Computed values

1. Li3NiCoMnO6 [C2]: r2SCAN+D4 (remark: the highest of several in any direction; with HSE06's ε∞) zone-center LO phonon frequency 709 cm⁻¹
2. Cs2AgBiBr6 [Fm-3m]: r2SCAN+D3 E_f -1.3 eV per atom
3. α-Bi2Mo3O12, with r2SCAN cell and atomic positions: G0W0@PBE computed energy gap 4.1 eV; vs observed: band gap 2.88 eV
4. BaSn2S5 [Pccn]: HSEsol E_f -1.0 eV per atom
5. 1T-NiTe2 [P-3m1]: revTPSS unit cell dimension a 3.826 Å, lattice parameter c 5.264 Å; vs observed: a = 3.869, c = 5.308 Å (melonite, cadmium iodide type)
6. InSb2Se4Br [C2/m]: r2SCAN volume 29 Å³ per atom; vs observed: volume 27.35 Å³/atom (293 K, diffraction)
7. rock salt NaH: vdW-DF3-opt2 E_f -0.3 eV per atom; vs observed: formation enthalpy -56.27 kJ/mol, or -0.2916 eV/atom (powder, 298.15 K, National Bureau of Standards evaluation of thermochemical measurements)
8. chalcanthite (CuSO4·5H2O): r2SCANh unit cell dimension a 5.952 Å, unit-cell edge length b 6.035 Å, lattice parameter c 10.666 Å, angle between the b and c axes 77.32 deg, β 82.38 deg, angle between the a and b axes 72.68 deg; vs observed: a = 5.968, b = 6.096, c = 10.637 Å (single crystal, 100 K, single-crystal X-ray diffraction, on the paper's own axes)